First-principles data

[PBEsol+D3(BJ)+SOC] ordered CsLi2As0.5Sb0.5 [Pmm2, orthorhombic]: volume = 26.3 Å3/atom
[HSE06+D3] BiBrS [P21/m, monoclinic], +1.6% (100) biaxial strain (remark: without LO-TO splitting): highest optical phonon frequency at Γ = 287 cm-1 [experimental value: unstrained BiBrS (Pnma): highest zone-centre phonon 286.7 cm⁻¹ (Raman spectroscopy)]
[DFT (r2SCAN)] B5N3P2 [Cm, monoclinic]: volume = 10.0 Å3/atom
[PET-OMat-S (machine-learned potential)] N2TaV [Cmc21, orthorhombic] (remark: without LO-TO splitting): highest optical phonon frequency at Γ = 661 cm-1
[HSE12] GeO4Ti [Cc, monoclinic]: softest optical mode frequency at q = 0 (negative if unstable) = 11.40 cm-1
[HISS] ordered InP0.6As0.4 [C2, monoclinic]: volume = 26.2 Å3/atom
[DFT (PBEsol)] GeMgO6Y2 [R-3, rhombohedral]: calculated bandgap energy = 4.91 eV
[r²SCAN+rVV10] GeTe [R-3m]: lattice parameter a = 4.015 Å, unit-cell parameter c = 24.43 Å, crystal density = 5.848 g/cm3, average nearest-neighbour interatomic distance = 2.748 Å [experimental value: GeTe (R3m): density 6.14 g/cm³]
[hybrid DFT (HSE06)] BaBi2In4 [C2/m, monoclinic]: DOS within ~0.2 eV of E_F = 0.415 states/eV per atom
[DFT (r2SCAN)] ordered In0.8Ga0.2N [R3m, rhombohedral]: formation energy per atom = -0.15 eV/atom
[evGW0@r²SCAN] NaLiBe2Sb2 [P-3m1], +3.6% uniaxial strain along [11-20]: calculated bandgap energy = 1.34 eV
[PET-OMat-S (machine-learned potential)] Al5P3As2 [R3m]: arithmetic mean of the Voigt and Reuss shear moduli = 43.60 GPa, Hill Young's modulus E_H = 109.7 GPa, elastic modulus C11 = 141.5 GPa, elastic modulus C12 = 46.48 GPa, elastic modulus C13 = 37.82 GPa, elastic modulus C33 = 151.1 GPa